crystal; space group; system; functional; result; experiment
monoclinic C4H4Br2HgN2; C2/c; -; rVV10; "Hill-averaged shear modulus GH 4.29 GPa; E_Hill 11.87 GPa; Poisson's ratio (Hill) 0.383; polycrystalline P-wave velocity 2.407 km s⁻¹; transverse wave speed cT in a polycrystalline solid 1.049 km s⁻¹"; -
trigonal Co2PtCu4Al3 intermetallic; P3m1; -; MACE-MPA-0 (machine-learned potential); "Hill-averaged shear modulus GH 40.90 GPa; E_Hill 110.2 GPa; stiffness matrix element C11 174.8 GPa; stiffness matrix element C12 109.7 GPa; stiffness matrix element C13 59.53 GPa; stiffness matrix element C33 272.6 GPa"; -
trigonal Nb2TiGeC4; P3m1; -; MACE-MPA-0 (machine-learned potential); "Hill-averaged shear modulus GH 33.13 GPa; E_Hill 92.76 GPa; stiffness matrix element C11 241.3 GPa; stiffness matrix element C12 139.4 GPa; stiffness matrix element C13 150.2 GPa; stiffness matrix element C33 143.0 GPa"; -
trigonal CoNi2Sn3 intermetallic; P-3m1; in the unit cell of CoNi2Al3; PET-OMat-S (machine-learned potential); "Hill-averaged shear modulus GH 91.01 GPa; E_Hill 256.0 GPa; stiffness matrix element C11 599.8 GPa; stiffness matrix element C12 398.7 GPa; stiffness matrix element C13 371.3 GPa; stiffness matrix element C33 623.1 GPa"; -
cubic strontium hexaboride; Pm-3m; -; PET-OMat-S (machine-learned potential); "Hill-averaged shear modulus GH 114.8 GPa; E_Hill 274.1 GPa; stiffness matrix element C11 420.1 GPa; stiffness matrix element C12 13.68 GPa; stiffness matrix element C44 76.81 GPa; Poisson's ratio (Hill) 0.194"; -
rhombohedral Pb3GeSe4; R-3m; -; GFN1-xTB (tight binding); "Hill-averaged shear modulus GH 44.93 GPa; E_Hill 116.8 GPa; stiffness matrix element C11 159.5 GPa; stiffness matrix element C12 49.34 GPa; stiffness matrix element C13 85.66 GPa; stiffness matrix element C33 113.5 GPa"; -
ScTaN2O; P4mm; at 10 GPa; MACE-MPA-0 (machine-learned potential); "Hill-averaged shear modulus GH 25.75 GPa; E_Hill 69.83 GPa; stiffness matrix element C11 240.1 GPa; stiffness matrix element C12 84.36 GPa; stiffness matrix element C13 99.99 GPa; stiffness matrix element C33 68.74 GPa"; -
hexagonal rhenium gallium carbide (Re2GaC); P-6m2; -; PET-OMAD-S (machine-learned potential); "Hill-averaged shear modulus GH 133.0 GPa; E_Hill 342.7 GPa; energy difference ΔE with respect to the P63/mmc phase -166.8 meV per atom; Poisson's ratio (Hill) 0.288; polycrystalline P-wave velocity 5.383 km s⁻¹; transverse wave speed cT in a polycrystalline solid 2.936 km s⁻¹"; -
orthorhombic calcium palladium phosphide (CaPdP); Pmc21; -; PET-OMat-S (machine-learned potential); "Hill-averaged shear modulus GH 39.49 GPa; E_Hill 101.5 GPa; highest Gamma-point phonon wavenumber of the calculated cell 400.1 cm⁻¹; Poisson's ratio (Hill) 0.286; polycrystalline P-wave velocity 5.203 km s⁻¹; transverse wave speed cT in a polycrystalline solid 2.850 km s⁻¹"; -
orthorhombic LaPtGeSi; Cmcm; -; PET-OMat-S (machine-learned potential); "Hill-averaged shear modulus GH 50.57 GPa; E_Hill 130.2 GPa; Poisson's ratio (Hill) 0.287; polycrystalline P-wave velocity 4.389 km s⁻¹; transverse wave speed cT in a polycrystalline solid 2.399 km s⁻¹; elastic Debye temperature θD 290.8 K"; -
rhombohedral strontium hexafluoroplumbate; R-3; -; PET-MAD-S 1.6 (machine-learned potential); "Hill-averaged shear modulus GH 20.40 GPa; E_Hill 53.73 GPa; stiffness matrix element C11 83.15 GPa; stiffness matrix element C12 34.70 GPa; stiffness matrix element C13 20.23 GPa; stiffness matrix element C33 127.1 GPa"; -
tetragonal carbon dioxide; P42/mnm; P42/mnm before relaxation; LDA; "Hill-averaged shear modulus GH 7.03 GPa; E_Hill 18.21 GPa; energy difference ΔE with respect to the Pbcn phase -7.29 meV per atom; Poisson's ratio (Hill) 0.296"; "CO2 (Pa-3): Poisson's ratio = 0.26 (80 K); CO2 (solid, Pa-3): Young's modulus = 13.12 GPa (80 K)"